hexagonal diamond Si (P63/mmc), +3% biaxial strain in the (0001) plane
functional: DFT (PBE)
mean atomic volume: 21.5 Å³ per atom
measured: unstrained Si (Fd-3m): volume 20.02 Å³/atom (diffraction)

WSiC₂ (P3m1, trigonal)
functional: rev-vdW-DF2
DOS near EF (about ±0.2 eV): 0.343 states/eV per atom

β-Li3N (P63/mmc), -1.5% uniaxial strain along [1-100]
functional: DFT (PBEsol)
a: 3.489 Å
lattice parameter c: 6.274 Å
mass density: 1.731 g/cm3
average nearest-neighbour interatomic distance: 2.031 Å
d_min(N–first shell): 2.010 Å
longest N–X distance (X = first-shell neighbor): 2.319 Å
measured: unstrained Li3N (hexagonal, P6/mmm): density 1.2954 g/cm³; unstrained Li3N (β, P63/mmc): a = 3.552, c = 6.311 Å

L12 NbZn₃
functional: DFT (PBEsol)
DOS near EF (about ±0.2 eV): 0.343 states/eV per atom
avg. Fermi velocity vF: 5.508 10⁵ m/s
G_VRH: 80.89 GPa
Young's modulus (Voigt–Reuss–Hill average): 203.3 GPa
elastic stiffness constant C11: 217.2 GPa
elastic stiffness constant C12: 100.2 GPa

LiIrAl2 (Fm-3m)
functional: BLYP
DOS near EF (about ±0.2 eV): 0.399 states/eV per atom
avg. Fermi velocity vF: 7.740 10⁵ m/s

RbInSe₂ (rubidium indium diselenide) (R3̄m, rhombohedral)
functional: PET-OMAD-S (machine-learned potential)
formation enthalpy: -0.83 eV/atom

PdTe₂ (palladium ditelluride) (P3̄m1, trigonal), uniaxial strain ∥ [112̄0]: -1.5%
functional: DFT (PBEsol)
DOS near EF (about ±0.2 eV): 0.481 states/eV per atom
avg. Fermi velocity vF: 6.716 10⁵ m/s
Drude plasma energy ħω_p averaged over directions: 5.801 eV
directionally averaged resistivity–mean free path product: 12.40 10⁻¹⁶ Ω m²
energy difference ΔE with respect to the unstrained lattice: 1.329 meV per atom
uniaxial normal stress (compression negative): -1.177 GPa
measured: PdTe2 (P-3m1): plasma energy 4.5 eV (roughly, in the basal plane, at a low temperature, from the optical conductivity's spectral weight, on a single crystal)

WC-type vanadium nitride
functional: DFT (PBEsol)
mass density: 6.468 g/cm3
average nearest-neighbour interatomic distance: 2.041 Å
a: 2.710 Å
lattice parameter c: 2.621 Å
⟨dNN⟩ (V site, 6-fold coordination): 2.041 Å
measured: VN (rocksalt, Fm-3m): density 6.04 g/cm³ (X-ray density)

WMoCSi (P3m1, trigonal)
functional: MACE-MPA-0 (machine-learned potential)
G_VRH: 86.06 GPa
Young's modulus (Voigt–Reuss–Hill average): 229.8 GPa
elastic stiffness constant C11: 344.7 GPa
elastic stiffness constant C12: 159.3 GPa
elastic stiffness constant C13: 187.1 GPa
elastic stiffness constant C33: 335.8 GPa

wurtzite AlN (P63mc), -1% biaxial strain in the (0001) plane
functional: DFT (PBEsol)
a: 3.082 Å
lattice parameter c: 5.012 Å
mass density: 3.303 g/cm3
average nearest-neighbour interatomic distance: 1.880 Å
d_min(Al–first shell): 1.880 Å
longest Al–X distance (X = first-shell neighbor): 1.899 Å
measured: unstrained AlN (2H, P63mc): density 3.26 g/cm³; unstrained AlN (wurtzite, P63mc): a = 3.112 Å (300 K)

Al2BP3 (I-4m2), +1% uniaxial strain along [100]
functional: DFT (PBEsol)
mean atomic volume: 17.3 Å³ per atom

ScInN2 (R3m)
functional: DFT (PBE)
direction-averaged hole mass mh (harmonic mean): 0.939 m_e

stishovite (silica)
functional: DFT (PBEsol)
calculated smallest direct gap: 5.167 eV
measured: optical gap 8.75 eV (single crystal, 290 K, optical absorption threshold)

Tl3VSe4 (I-43m)
functional: DFT (PBEsol)
formation enthalpy: -0.48 eV/atom

In₂AlAs₂Sb (I4̄m2, tetragonal)
functional: PET-MAD-S 1.6 (machine-learned potential)
remark: without LO-TO splitting
top zone-centre optical mode: 338 cm⁻¹

LaPd (Cmcm, orthorhombic)
functional: DFT (PBEsol)
a: 3.922 Å
unit-cell parameter b: 10.91 Å
lattice parameter c: 4.583 Å
mass density: 8.306 g/cm3
average nearest-neighbour interatomic distance: 3.003 Å
measured: a = 3.947, b = 11.036, c = 4.663 Å (Guinier powder diffraction, on the paper's own axes)

Y₃PbS₄ (Pm3̄m, cubic)
functional: PET-OMAD-S (machine-learned potential)
polycrystalline transverse sound velocity: 2.251 km s⁻¹
Debye temperature from elastic constants: 270.0 K

MgZnSe₂ (R3m, rhombohedral)
functional: r²SCAN+D3(BJ)
direction-averaged hole mass mh (harmonic mean): 0.380 m_e

ScYN₂ (P4/nmm, tetragonal)
functional: DFT (PBEsol)
remark: without LO-TO splitting
top zone-centre optical mode: 610 cm⁻¹

zinc-blende boron phosphide, -4.5% biaxial strain in (111), no Poisson relaxation
functional: PBE+D3(BJ)
direction-averaged hole mass mh (harmonic mean): 0.289 m_e
energy difference ΔE with respect to the unstrained lattice: 74.46 meV per atom
average in-plane stress (tensile positive): -24.96 GPa

antifluorite sodium selenide
functional: DFT (PBEsol)
G_VRH: 15.22 GPa
Young's modulus (Voigt–Reuss–Hill average): 38.13 GPa
elastic stiffness constant C11: 46.47 GPa
elastic stiffness constant C12: 15.31 GPa
elastic stiffness constant C44: 14.99 GPa

GaAlSb₂ (P4̄m2, tetragonal), biaxially strained by -1.2% in the (001) plane
functional: PBEsol+D3(BJ)
effective mass of electrons: 0.12 m_e

TiOs (Pm3̄m, cubic), lattice fixed to that of HfOs
functional: PET-MAD-S 1.6 (machine-learned potential)
polycrystalline P-wave velocity: 4.650 km s⁻¹
polycrystalline transverse sound velocity: 2.546 km s⁻¹
Debye temperature from elastic constants: 328.1 K

NiAl (nickel monoaluminide) (P6̄m2, hexagonal), lattice fixed to that of AgAl
functional: r2SCAN meta-GGA
DOS near EF (about ±0.2 eV): 0.605 states/eV per atom
avg. Fermi velocity vF: 4.545 10⁵ m/s
largest local magnetic moment (spin contribution): 0.000 μB